intermetallic Ni<sub>3</sub>In (Pm-3m), (111)-layered antiferromagnetic order by r2SCAN (remark: doubtful: the run may have ended in a false, metastable or unconverged electronic or spin state) -> density ρ 9.539 g/cm3, nearest-neighbor distance averaged over all atoms 2.616 Å
Cd<sub>3</sub>HgZn<sub>4</sub>Se<sub>8</sub> (cadmium mercury zinc selenide) (R3m) by PET-OMat-S (machine-learned potential) (remark: without LO-TO splitting) -> highest-frequency Γ mode without LO–TO splitting 219 cm^-1
Cu<sub>2</sub>SnTe<sub>3</sub> (copper tin telluride) (Imm2), pressurized to 2 GPa by PET-OMat-S (machine-learned potential) -> bulk elastic modulus 55 GPa
Fe2P2O7 (C2/m), +0.5% uniaxial strain along [010] by evGW0@r²SCAN (remark: doubtful: this method may have relaxed the cell to another structure than the given one) -> calculated E<sub>gap</sub> 2.96 eV
ReW3S4Se4 (Imm2) by HSE06+D3(BJ) -> calculated E<sub>gap</sub> 0.00 eV
intermetallic Co<sub>4</sub>Rh (I4/m) by vdW-DF2 -> density of states within about 0.2 eV of the Fermi energy 1.325 states/eV per atom, spin polarization near E<sub>F</sub> -73.94 %, highest spin magnetic moment among all atomic sites 1.754 μB, magnetocrystalline anisotropy energy (positive for an easy axis) -0.017 meV per atom, K<sub>u</sub> -0.218 MJ/m³, orbital moment m<sub>orb</sub> of the most strongly magnetic element 0.092 μB
TaCo4Ge5 (P4/mmm) by r²SCAN+SOC -> density of states within about 0.2 eV of the Fermi energy 0.372 states/eV per atom, highest spin magnetic moment among all atomic sites 0.999 μB, maximum absolute site-resolved orbital moment m<sub>orb</sub> 0.041 μB
GeIn<sub>4</sub>STe<sub>6</sub> (P-3m1) by v2-sregTM -> density of states within about 0.4 eV of the Fermi energy 0.276 states/eV per atom
Cd3ZnSSe3 (P3m1) by PET-MAD-S 1.6 (machine-learned potential) -> G<sub>VRH</sub> 17.08 GPa, Hill-averaged Young's modulus 46.22 GPa, single-crystal elastic constant C11 72.54 GPa, single-crystal elastic constant C12 41.11 GPa, single-crystal elastic constant C13 37.59 GPa, single-crystal elastic constant C33 96.42 GPa
cubic LaAlO3 (Pm-3m) by SCAN -> calculated E<sub>gap</sub> 4.01 eV [lab value: LaAlO3 (amorphous): band gap 5.6 eV]
Fe<sub>2</sub>B (diiron boride) (I4/mcm) by PBEsol+SOC -> density of states within about 0.2 eV of the Fermi energy 0.840 states/eV per atom, highest spin magnetic moment among all atomic sites 1.682 μB, maximum absolute site-resolved orbital moment m<sub>orb</sub> 0.039 μB [lab value: ordered moment 1.9 μB (tetragonal CuAl2-type, for Fe)]
VCaRbI<sub>2</sub>Cl<sub>4</sub> (C2), (001)-layered antiferromagnetic order by r2SCAN (remark: doubtful: it includes the strain energy of another functional's geometry) -> relative energy vs. FM start -0.69 meV per V atom